[LC-ωPBE] Zn3HgW2O8 (P1), +1.2% uniaxial strain along [001]: calculated band gap = 6.44 eV
[DFT-PBEsol] NaScTe2 (P63/mmc): calculated band gap = 0.47 eV [experimental value: NaScTe2 (R-3m): band gap = 1.2 eV (powder, optical absorption)]
[WC] La₄Au₃Zn (P4/mmm, No. 123), at 8 GPa: calculated band gap = 0.00 eV
[DD-r2SCANH] PtSSe (C2/m, No. 12): calculated band gap = 1.16 eV
[hybrid DFT (HSE06)] MgSn₂ (R-3m, No. 166): calculated band gap = 0.00 eV
[PBE0] FeSi-type RuSi (P2₁3, No. 198), -1% biaxial strain in the (111) plane: calculated band gap = 1.35 eV [experimental value: unstrained RuSi (P213): band gap = 0.31 eV (activated resistivity)]
[hybrid DFT (HSE06)] zinc-blende SiGe (F-43m, No. 216), at 1.5 GPa: calculated band gap = 1.11 eV [experimental value: Si0.5Ge0.5 (alloy, amorphous): optical gap = 1.43 eV (film, hydrogenated a-Si,Ge:H, about 50 at.% Ge, magnetron sputtered, Tauc plot)]
[hybrid DFT (HSE06)] Ga₂Al₄PNAs₄ (Cm, No. 8), +4.5% shear strain between [001] and [010]: calculated band gap = 1.06 eV